Within PBEsol, K4Pd3AuPb4 [C222] is found to have a cell volume per atom of 25.6 Å³/atom. monoclinic tungsten disulfide [P2₁/c] was studied in PBEsol, where its cell volume per atom equals 16.7 Å³/atom. Measurements on WS2 (R3m) find a volume of 17.74 Å³/atom (diffraction). Within r2SCAN, tetragonal SrPbTi₂O₆ [P4/mmm] (under biaxial strain of +0.5% in the (001) plane) is found to have a cell volume per atom of 12.2 Å³/atom. rhombohedral GaAl₆Sb₇ [R3m] was studied in PBE, where its cell volume per atom equals 30.2 Å³/atom. Hf2Nb [P-3m1] (at 1 GPa) was studied in MACE-MPA-0 (machine-learned potential), where its cell volume per atom equals 21.0 Å³/atom. Within MACE-MPA-0 (machine-learned potential), monoclinic Li₇Mn₄CoO₁₂ [C2] (remark: not the ground state) is found to have a cell volume per atom of 9.0 Å³/atom. Within PET-OMAD-S (machine-learned potential), monoclinic Ga₃AlB₂N₆ [Cm] is found to have a cell volume per atom of 9.3 Å³/atom. tetragonal MnCo₇ [P4/mmm] was studied in PBEsol, where its cell volume per atom equals 10.3 Å³/atom. Within WC, orthorhombic Tl₂InBr₃ [Cmmm] is found to have a cell volume per atom of 29.9 Å³/atom. ZrPtSi [F-43m] was studied in PET-MAD-S 1.6 (machine-learned potential), where its cell volume per atom equals 19.0 Å³/atom. Experiment gives ZrPtSi (Pnma) a volume of 16.17 Å³/atom (295 K, diffraction). rhombohedral MgB₂SnO₆ [R-3] was studied in MACE-MPA-0 (machine-learned potential), where its cell volume per atom equals 9.9 Å³/atom. As measured, it has a volume of 9.55 Å³/atom (diffraction). orthorhombic TaW₂ [Fmmm] was studied in rev-vdW-DF2, where its cell volume per atom equals 16.5 Å³/atom. rhombohedral Ge₇C₅ [R3] was studied in GFN1-xTB (tight binding), where its cell volume per atom equals 14.5 Å³/atom. Hg2AsI [R3m] was studied in PET-MAD-S 1.6 (machine-learned potential), where its cell volume per atom equals 34.3 Å³/atom. orthorhombic LuAlTiO₅ [Amm2] (at 6 gigapascals) was studied in r2SCAN, where its cell volume per atom equals 11.8 Å³/atom. orthorhombic BaCuFeAs₂ [F222] was studied in PET-OMat-S (machine-learned potential), where its cell volume per atom equals 21.1 Å³/atom.